First-principles data

Calculations on hexagonal AsBGaN in #187 (P = 0.5 GPa) with rev-vdW-DF2 yield a volume of 15.9 Å³ per atom.

Calculations on orthorhombic Li2O in #62 (-1.2% biaxial strain parallel to (001)) with DFT-PBEsol (remark: without LO-TO splitting) yield a highest zone-center phonon of 675 cm⁻¹. In the lab, unstrained Li2O (antifluorite, Fm-3m) shows a highest zone-centre phonon of 520 cm⁻¹ (powder, Raman spectroscopy).

Calculations on monoclinic C2F4 in #14 (P = 1 GPa) with vdW-DF3-opt1 yield a calculated smallest direct gap of 4.916 eV.

Calculations on tetragonal BaNNbO2 in #99 with SevenNet-0 (machine-learned potential) yield a formation energy of -2.20 eV per atom.

Calculations on orthorhombic HgMgS2 in #26 with HSEsol yield a volume of 23.6 Å³ per atom.

With DFT (r2SCAN), we obtain for infinite-layer SrCuO2 in P4/mmm (-0.8% biaxial strain in the (001) plane) a strain normal to the (001) plane of 0.435 %.

Calculations on Be2Si2As3P in C2 with r²SCAN+D3(BJ) yield a mean electronic relative permittivity of 9.413 and a long-wavelength refractive index (mean over directions) of 3.068.

With hybrid DFT (HSE06), we obtain for hexagonal LiO in #187 a volume of 8.2 Å³ per atom. In the lab, LiO (P63/mmc) shows a volume of 8.37 Å³/atom (diffraction).

Calculations on rhombohedral Mg4O7Te in #146 with hybrid DFT (HSE06) yield a calculated band gap of 3.55 eV.

With LAK, we obtain for triclinic Cs2K3RbS2Se3Te in #1 (remark: doubtful: it includes the strain energy of another functional's geometry) an energy of mixing from Rb3K3TeS2Se3 and Cs3K3TeS2Se3 in the R3 structure of 2.378 meV/atom.

With LDA+SOC, we obtain for cubic Ga4Mn in #229 (P = 2 GPa) a calculated band gap of 0.00 eV. In the lab, Ga4Mn (Im-3m) at ambient pressure shows a band gap of 0 eV (a metal, no gap).

With DFT (r2SCAN), we obtain for orthorhombic CdPb2S3 in #71 (-0.8% biaxial strain parallel to (001)) a longest distance from S to its first shell of neighbours of 3.060 Å and a strain normal to the (001) plane of 0.636 %.